First-principles data

We ran DFT-r2SCAN on ReB2-type RuB2 (ε_[0001] = -1%, uniaxial) and found that its a-axis length is 2.919 Å, its lattice parameter c is 7.173 Å, its calculated density is 7.696 g/cc, its avg. NN distance rNN is 1.960 Å, its d_min(Ru–first shell) is 2.177 Å and its d_max from Ru to its first coordination shell is 2.197 Å. When unstrained RuB2 (Pmmn) is measured, the density is 7.567 g/cm³ (X-ray).

We ran DFT-r2SCAN on Hg7Se6Te (space group R3m) (at 1.5 GPa) and found that its a-axis length is 4.370 Å, its lattice parameter c is 74.95 Å, its calculated density is 8.061 g/cc, its avg. NN distance rNN is 2.660 Å, its d_min(Hg–first shell) is 2.625 Å and its d_max from Hg to its first coordination shell is 2.810 Å.

When Zr2SnPtSe8 (space group P3m1) is calculated with r2SCAN+D3(BJ), the a-axis length is 3.774 Å, the lattice parameter c is 23.94 Å, the calculated density is 6.344 g/cc and the avg. NN distance rNN is 2.649 Å.

We ran DFT-r2SCAN on TiMoCu (space group P4/nmm) and found that its a-axis length is 3.136 Å, its lattice parameter c is 8.834 Å, its calculated density is 7.928 g/cc and its avg. NN distance rNN is 2.624 Å.

When Al2PSb (space group P3m1) (at 1 gigapascals) is calculated with DFT-r2SCAN, the a-axis length is 4.081 Å, the lattice parameter c is 6.760 Å, the calculated density is 3.520 g/cc, the avg. NN distance rNN is 2.444 Å, the d_min(P–first shell) is 2.370 Å and the d_max from P to its first coordination shell is 2.452 Å.

When LiC2S2 (space group C2/m) is calculated with DFT-r2SCAN, the a-axis length is 7.337 Å, the unit-cell parameter b is 10.85 Å, the lattice parameter c is 4.744 Å, the calculated density is 1.696 g/cc, the avg. NN distance rNN is 1.745 Å and the lattice angle β of the conventional cell is 99.56 °.

We ran DFT-r2SCAN on HgZnSSe (space group P3m1) (+3% biaxial strain in the (0001) plane) and found that its a-axis length is 4.164 Å, its lattice parameter c is 6.694 Å, its calculated density is 6.227 g/cc, its avg. NN distance rNN is 2.480 Å, its d_min(Hg–first shell) is 2.541 Å and its d_max from Hg to its first coordination shell is 2.642 Å.

When Ag2B2SeTe3 (space group C2) ((001) plane strained biaxially by +1.5%) is calculated with DFT-r2SCAN, the a-axis length is 11.57 Å, the unit-cell parameter b is 6.245 Å, the lattice parameter c is 5.905 Å, the calculated density is 6.249 g/cc, the avg. NN distance rNN is 2.329 Å and the d_min(B–first shell) is 2.092 Å.

When Ga2Te5 (space group I4/m) ((001) plane strained biaxially by +2.4%) is calculated with DFT-r2SCAN, the a-axis length is 8.338 Å, the lattice parameter c is 6.869 Å, the calculated density is 5.406 g/cc, the avg. NN distance rNN is 2.710 Å, the d_min(Ga–first shell) is 2.653 Å and the d_max from Ga to its first coordination shell is 2.653 Å. When unstrained Ga2Te5 (tetragonal, I4/m) is measured, a = 7.913, c = 6.848 Å and the density is 5.85 g/cm³.

We ran HSE06+D3 on CH3Cl (space group Cmc21) (at 6 gigapascals) and found that its a-axis length is 5.700 Å, its unit-cell parameter b is 4.580 Å, its lattice parameter c is 6.860 Å, its calculated density is 1.873 g/cc, its avg. NN distance rNN is 1.217 Å and its d_min(Cl–first shell) is 1.759 Å.

When Rb2Cd2F4BrCl (space group I4mm) is calculated with DFT-PBEsol, the a-axis length is 5.960 Å, the lattice parameter c is 13.14 Å, the calculated density is 4.177 g/cc, the avg. NN distance rNN is 2.392 Å, the d_min(F–first shell) is 2.225 Å and the d_max from F to its first coordination shell is 2.233 Å.

When BaPdZnGa (space group R3m) is calculated with DFT-r2SCAN, the a-axis length is 4.426 Å, the lattice parameter c is 17.40 Å, the calculated density is 6.393 g/cc and the avg. NN distance rNN is 2.755 Å.

We ran DFT-r2SCAN on BaCaMgTe3 (space group Cmcm) ((100) plane strained biaxially by -1.5%) and found that its a-axis length is 4.666 Å, its unit-cell parameter b is 15.10 Å, its lattice parameter c is 11.67 Å, its calculated density is 4.723 g/cc, its avg. NN distance rNN is 2.958 Å and its d_min(Ba–first shell) is 3.535 Å.

When Y2NiAg (space group Amm2) is calculated with DFT-r2SCAN, the a-axis length is 4.546 Å, the unit-cell parameter b is 3.761 Å, the lattice parameter c is 10.46 Å, the calculated density is 6.396 g/cc, the avg. NN distance rNN is 2.862 Å and the d_min(Y–first shell) is 2.930 Å.

When LuWO4 (space group P2/c) (at 15 gigapascals) is calculated with DFT-r2SCAN, the a-axis length is 4.957 Å, the unit-cell parameter b is 5.281 Å, the lattice parameter c is 5.056 Å, the calculated density is 10.72 g/cc, the avg. NN distance rNN is 1.930 Å and the d_min(O–first shell) is 1.828 Å.

When Mg2HgZn2Se5 (space group I-4m2) (at 1.5 gigapascals) is calculated with DFT-r2SCAN, the a-axis length is 4.107 Å, the lattice parameter c is 29.36 Å, the calculated density is 5.194 g/cc and the avg. NN distance rNN is 2.498 Å.

When cubic perovskite BaMoO3 is calculated with DFT-r2SCAN, the a-axis length is 4.039 Å, the calculated density is 7.090 g/cc, the avg. NN distance rNN is 2.187 Å, the d_min(Ba–first shell) is 2.856 Å and the d_max from Ba to its first coordination shell is 2.856 Å. In experiments on it, a = 4.04 Å (perovskite type) and the density is 7.08 g/cm³ (cubic perovskite, theoretical density).

When Ti2NbPd (space group Cmmm) is calculated with DFT-r2SCAN, the a-axis length is 4.510 Å, the unit-cell parameter b is 4.511 Å, the lattice parameter c is 6.446 Å, the calculated density is 7.472 g/cc, the avg. NN distance rNN is 2.769 Å and the mean nearest-neighbour (NN) distance of palladium for a coordination number of 8 is 2.767 Å.

When Ni2AgCuIn2 (space group P3m1) ((11-20) plane strained biaxially by -2%) is calculated with DFT-r2SCAN, the a-axis length is 4.312 Å, the lattice parameter c is 5.394 Å, the calculated density is 9.718 g/cc, the avg. NN distance rNN is 2.575 Å, the d_min(Cu–first shell) is 2.536 Å and the d_max from Cu to its first coordination shell is 3.207 Å.

We ran DFT-r2SCAN on In4Al4PAs7 (space group R3m) and found that its a-axis length is 4.146 Å, its lattice parameter c is 81.38 Å, its calculated density is 4.616 g/cc and its avg. NN distance rNN is 2.492 Å.

When ScAgSn2 (space group P4/mmm) is calculated with DFT-r2SCAN, the a-axis length is 4.541 Å, the lattice parameter c is 4.183 Å, the calculated density is 7.514 g/cc and the avg. NN distance rNN is 3.087 Å.

We ran DFT-r2SCAN on Sn6Se2TeS3 (space group C2) and found that its a-axis length is 7.282 Å, its unit-cell parameter b is 13.25 Å, its lattice parameter c is 7.306 Å, its lattice angle β of the conventional cell is 110.6 °, its mean nearest-neighbour (NN) distance of tellurium for a coordination number of 6 is 3.141 Å and its mean nearest-neighbour (NN) distance of sulfur for a coordination number of 6 is 2.996 Å.

When Cd2Zn3S3Te2 (space group R3m) is calculated with DFT-r2SCAN, the a-axis length is 4.132 Å, the lattice parameter c is 51.40 Å, the calculated density is 5.061 g/cc and the avg. NN distance rNN is 2.451 Å.

We ran DFT-r2SCAN on Mg4Zn3Ga (space group P4/mmm) (remark: doubtful: the k-mesh, or the interpolation on it, may be too coarse) and found that its a-axis length is 3.242 Å and its lattice parameter c is 13.48 Å.

When LaNiBN (space group P4/nmm) is calculated with DFT-r2SCAN, the a-axis length is 3.739 Å, the calculated density is 7.126 g/cc and the avg. NN distance rNN is 1.893 Å. Experimentally, it has a = 3.73, c = 7.64 Å (diffraction).

We ran DFT-r2SCAN on NbRuNiAl (space group I-4m2) (at 8 gigapascals) and found that its a-axis length is 3.967 Å, its lattice parameter c is 6.873 Å, its calculated density is 8.587 g/cc, its avg. NN distance rNN is 2.624 Å, its d_min(Ni–first shell) is 2.624 Å and its d_max from Ni to its first coordination shell is 2.805 Å.

When Ag2CdSiS2Se2 (space group Fmm2) is calculated with DFT-HSE06, the a-axis length is 7.959 Å, the unit-cell parameter b is 8.171 Å, the lattice parameter c is 11.89 Å, the calculated density is 4.967 g/cc and the avg. NN distance rNN is 2.339 Å.

We ran DFT-r2SCAN on V7Rh (space group Im-3m) and found that its a-axis length is 5.952 Å, its calculated density is 7.238 g/cc and its avg. NN distance rNN is 2.577 Å.

When TaNb2Au6 (space group R-3m) (at 8 GPa) is calculated with DFT-r2SCAN, the a-axis length is 7.964 Å, the lattice parameter c is 8.142 Å, the calculated density is 17.25 g/cc, the avg. NN distance rNN is 2.670 Å, the d_min(Au–first shell) is 2.653 Å and the d_max from Au to its first coordination shell is 2.986 Å.

We ran DFT-r2SCAN on GaAl3N4 (space group P-43m) and found that its a-axis length is 4.401 Å, its calculated density is 4.027 g/cc, its avg. NN distance rNN is 1.899 Å, its d_min(N–first shell) is 1.891 Å and its d_max from N to its first coordination shell is 1.951 Å.

When HfPtNiZn (space group F-43m) ((111) plane strained biaxially by +2%) is calculated with DFT-r2SCAN, the a-axis length is 6.269 Å, the calculated density is 13.43 g/cc, the avg. NN distance rNN is 2.618 Å, the d_min(Ni–first shell) is 2.578 Å, the d_max from Ni to its first coordination shell is 2.760 Å and the strain along the (111) plane normal is -1.791 %.

When CaCoAuGe2 (space group F222) is calculated with DFT-PBEsol, the a-axis length is 5.842 Å, the unit-cell parameter b is 5.852 Å, the lattice parameter c is 10.44 Å, the calculated density is 8.213 g/cc, the avg. NN distance rNN is 2.616 Å and the mean nearest-neighbour (NN) distance of gold for a coordination number of 4 is 2.476 Å.